DFT results

compound	space group	system	method	remark	result	experiment
monoclinic Na2Ge2Se5	P21/c, #14	-	MACE-MPA-0 (machine-learned potential)	-	V/N 30 Å³ per atom	Na2Ge2Se5 (Pna21): volume = 26.54 Å³/atom (293 K, diffraction)
Ga2Al3O8	C2/m	-1.5% uniaxial strain along [100]	PBEsol	-	average DOS within approximately ±0.4 eV of the Fermi level 0.377 states/eV per atom; total energy per atom referenced to zero strain 1.365 meV/atom; uniaxial normal stress (compression negative) -2.825 GPa	-
B2 quicklime	-	-	HSE06	-	calculated band gap 4.5 eV	CaO (rocksalt, Fm-3m): band gap = 6.9 eV
monoclinic Zn3Hg2Mg2S7	Cm, #8	-	MACE-MPA-0 (machine-learned potential)	-	V/N 23 Å³ per atom	-
tetragonal InNiLa2Mg	P4/mmm, #123	sheared by +3% between the [110] and [001] axes	PBEsol	-	average DOS within approximately ±0.2 eV of the Fermi level 0.833 states/eV per atom; total energy per atom referenced to zero strain 1.684 meV/atom; shearing stress (τ) 0.662 GPa	-
tetragonal silver bismuth telluride (AgBiTe2)	P4/mmm, #123	-	TASK	-	average DOS within approximately ±0.4 eV of the Fermi level 0.355 states/eV per atom	-
Ca3P2	P63/mmc	-	r²SCAN	-	onset energy of strong light absorption (abs. coeff. 10/μm) 2.573 eV; reflectance at 589 nm 24.13 %; 589 nm refractive index 2.922; extinction coefficient at 589 nm 0.150; 193 nm refractive index 1.388; extinction coefficient at 193 nm 1.456	-
rhombohedral Al4CuCo2Pt	R-3m, #166	-	EAM (force field)	-	elastic stiffness coefficient c11 166.4 GPa; elastic stiffness coefficient c12 97.84 GPa; elastic stiffness coefficient c13 74.08 GPa; elastic stiffness coefficient c33 198.8 GPa; elastic stiffness coefficient c44 12.42 GPa	-
rhombohedral Zr6CSb	R-3, #148	-	r²SCAN	-	V/N 21 Å³ per atom	-
stannite CZGSe	I-42m, #121	-1% (100) biaxial strain	SevenNet-0+D3(BJ) (machine-learned potential)	-	V/N 22 Å³ per atom	unstrained Cu2ZnGeSe4 (I-42m): volume = 21.73 Å³/atom (diffraction)
In3PAsSb	Pm	+2% biaxial strain in the (001) plane, other dimensions held	r²SCAN	-	average nearest-neighbor distance ⟨d_NN⟩ 2.660 Å; minimum first-shell coordination distance d_min of As 2.639 Å; maximum first-shell As–neighbour separation r_max 2.734 Å	-
tetragonal InAsS4	I-4, #82	-	PBEsol	-	total (electronic + ionic) dielectric constant 10	-
trigonal WHfSi2C4	P3m1, #156	P3m1 configuration, 10% heteroatomic pairs	LAK	doubtful: it includes the strain energy of another functional's geometry	configurational energy relative to the ordered P3m1 structure containing 20% unlike pairs -27.95 meV/atom	-
tetragonal Rh8Mo	I4/mmm, #139	-	SCAN	-	average DOS within approximately ±0.2 eV of the Fermi level 0.929 states/eV per atom	-
SnSi4Ge4C	Cm	+1.5% biaxial strain in the (100) plane	r²SCAN+SOC	-	total energy per atom referenced to zero strain 5.230 meV/atom; half-trace of the in-plane stress tensor (compression negative) 2.749 GPa	-
tetragonal ZnFe2Si	P4/mmm, #123	-	TPSS	-	calculated band gap 0.0 eV	-
SrPtCuGe2	I-4m2	-	r²SCAN	-	formation energy per atom -0.6 eV/atom	-
triclinic C20H16Br4FeS8Se8	P-1, #2	-	SOGGA	-	magnetic moment 0.1 μB/atom	-
rhombohedral ordered Mg0.25Hg0.5Zn0.25Te	R3m, #160	R3m configuration, 40% heteroatomic pairs	HSE06	-	calculated band gap 0.9 eV	-
rhombohedral ordered Ba0.5Sr0.5Ni3	R-3m, #166	-	r²SCAN	-	lattice parameter a 4.059 Å; c lattice constant 31.23 Å; D_calc 6.449 g/cm³; average nearest-neighbor distance ⟨d_NN⟩ 2.480 Å; minimum first-shell coordination distance d_min of Sr 2.809 Å; maximum first-shell Sr–neighbour separation r_max 2.809 Å	-
orthorhombic Ni5Co4Cu3	Pmm2, #25	-	EAM (force field)	-	V/N 11 Å³ per atom	-
tetragonal ordered La3Ga0.75Al0.25	P4/mmm, #123	-	HSE06	-	formation energy per atom -0.3 eV/atom	-
cubic AgW	Pm-3m, #221	-	EAM (force field)	-	V/N 16 Å³ per atom	-
KZn2BO3F2	R32	-	SevenNet-l3i5 (machine-learned potential)	without LO-TO splitting	highest-frequency Γ mode without LO–TO splitting 1231 cm^-1	-
monoclinic Al5CoTi2	C2/m, #12	-	PET-OMat-S (machine-learned potential)	-	arithmetic mean of the Voigt and Reuss shear moduli 50.55 GPa; E_Hill 130.7 GPa; isotropic Poisson ratio (VRH) 0.293; longitudinal wave velocity of the polycrystalline aggregate 6.623 km/s; polycrystalline transverse sound velocity 3.585 km/s; θ_D^el 480.0 K	-
orthorhombic Zn3Hg2CdSe6	Pmm2, #25	-	evGW0@r²SCAN	-	calculated band gap 1.1 eV	-
monoclinic ordered Ta0.5Nb1.5CoSi2	C2, #5	-	PET-OMat-S (machine-learned potential)	-	V/N 14 Å³ per atom	-
VPO5	P42/mbc	-	r²SCAN+D3(BJ)	-	directionally averaged hole effective mass (harmonic mean) 4.377 m0	-
tetragonal Cu3WTi4	P4/mmm, #123	-1.5% (100) biaxial strain	r²SCAN	-	V/N 15 Å³ per atom	-
Pb4Se3Te	Cmmm	-	GFN1-xTB (tight binding)	-	total energy with respect to the Imm2-ordered phase -8.961 meV/atom	-
Sr2Mg2SiGe	Ima2	-	HSE06	doubtful: it includes the strain energy of another functional's geometry	formation energy per atom -0.5 eV/atom	-
tetragonal Ni2HfY	P4/mmm, #123	with the lattice vectors of YHfIr2	PBEsol+DMFT	-	largest long-lived d-shell local moment in the paramagnetic state 0.060 μB; largest instantaneous d-shell magnetic moment 1.033 μB; quasiparticle mass enhancement 1.142	-